formula	space group	functional	calculated band gap [eV]	observed
ordered Ba0.5Sr0.5O	R-3m, No. 166	HSE06+D3	3.92	-
AlMgLa	Imma, No. 74	r2SCAN+rVV10	0.00	-
TaCs2O3F	P1, No. 1	hybrid DFT (HSE06)	3.83	-
Cu2SrO2	I4_1/amd, No. 141	hybrid DFT (HSE06)	3.19	optical gap = 3.34 eV (at an unstated temperature, by spectroscopic ellipsometry, on a polycrystal)
Pd4BaAs4	I4/m, No. 87	DFT (r2SCAN)	0.00	-
Bi2PbPo2Te2	R-3m, No. 166	hybrid DFT (HSE06)	0.44	-
Ba8Ti3SiS16	Cm	hybrid DFT (HSE06)	3.48	-
Bi2ZnRh4Mg	P4/mmm, No. 123	DFT (r2SCAN)	0.00	-
delafossite AgLuO2	R-3m, No. 166	hybrid DFT (HSE06)	3.52	-
Sn3CaGeTe5	Cm, No. 8	hybrid DFT (HSE06)	0.71	-
CaCl2	R-3m	hybrid DFT (HSE06)	6.72	CaCl2 (Pnnm): band gap = 10.5 eV (single crystal, XPS and quantum yield)
spinel Al2HgS4	-	DFT (r2SCAN)	1.75	-